revPBE0 run on XeF2 [I4/mmm] finished: calculated band gap = 5.64 eV
DFT-PBEsol run on Ru2FeLaSr2O9 [P-3m1, trigonal] finished: calculated band gap = 0.00 eV
r2SCAN+SOC run on MnTiBa2Se6 [P-3m1, trigonal], +0.75% biaxial strain in the (0001) plane (remark: not the ground state) finished: calculated band gap = 0.00 eV
HSEsol run on CuIr2Pt [P4/mmm, tetragonal] finished: calculated band gap = 0.00 eV
DFT-HSE06 run on HgNiYGe2 [I-4m2, tetragonal], on the lattice of YNiHgSi2 finished: calculated band gap = 0.00 eV
HLE17 run on Zn4MgS5 [I-4, tetragonal], on the lattice of MgZn4Se5 finished: calculated band gap = 2.79 eV
DFT-HSE06 run on Nb2TaTi [Pmmm, orthorhombic] finished: calculated band gap = 0.00 eV
DFT-HSE06 run on MgYCu2Ga2 [P-3m1] finished: calculated band gap = 0.00 eV
HISS run on Ti6Zr3CN2 [C2/m, monoclinic] finished: calculated band gap = 0.00 eV
r2SCAN+rVV10 run on CdO [Fm-3m, cubic] (remark: doubtful: the gap is so narrow that the bands may be crossed or inverted) finished: calculated band gap = 0.08 eV; vs expt.: optical gap 2.1 eV (mostly optical data, may exceed electronic gap)
r2SCAN+rVV10 run on CdI2-type GeI2, +1.5% biaxial strain in the (0001) plane, other dimensions held finished: calculated band gap = 2.16 eV; vs expt.: unstrained GeI2 (P-3m1): band gap 2.59 eV (optical measurement)
GW (G0W0 from HSE06) run on Zr2SiGeO8 [I-4m2] finished: calculated band gap = 7.31 eV
mBEEF run on Ni2Co [I4/mmm, tetragonal], -0.5% biaxial strain in the (001) plane finished: calculated band gap = 0.00 eV
DFT-HSE06 run on In3AlAs4 [P3m1], +1.5% biaxial strain in the (0001) plane, other dimensions held finished: calculated band gap = 0.68 eV
DFT-HSE06 run on Mg3HgTe4 [P-43m], at 6 GPa finished: calculated band gap = 2.19 eV
HSE12 run on Ni2MgAsP [Fmm2, orthorhombic] finished: calculated band gap = 0.00 eV
DFT-HSE06 run on AuCaGe [P63/mmc, hexagonal], on the lattice of CaPtGe finished: calculated band gap = 0.00 eV
DFT-PBEsol run on Ru2HfP2 [I4/mmm, tetragonal] finished: calculated band gap = 0.00 eV
DFT-HSE06 run on AuIrBa2N [P4/mmm, tetragonal] finished: calculated band gap = 0.00 eV
DFT-HSE06 run on ZrTlCsF6 [P312, trigonal] finished: calculated band gap = 6.30 eV
DFT-r2SCAN run on Ca6S5Se [C2/m, monoclinic], at 8 GPa finished: calculated band gap = 2.44 eV
DFT-HSE06 run on Ti4Ru4C3N [I4mm] finished: calculated band gap = 0.00 eV
r2SCAN+D3(BJ)-ATM+SOC run on ζ′-SnAu5, -0.75% uniaxial strain along [0001] finished: calculated band gap = 0.00 eV; vs expt.: unstrained SnAu5 (R32): band gap 0 eV (a metal, no gap)
DFT-HSE06 run on TiZn2Ga [P4/mmm] finished: calculated band gap = 0.00 eV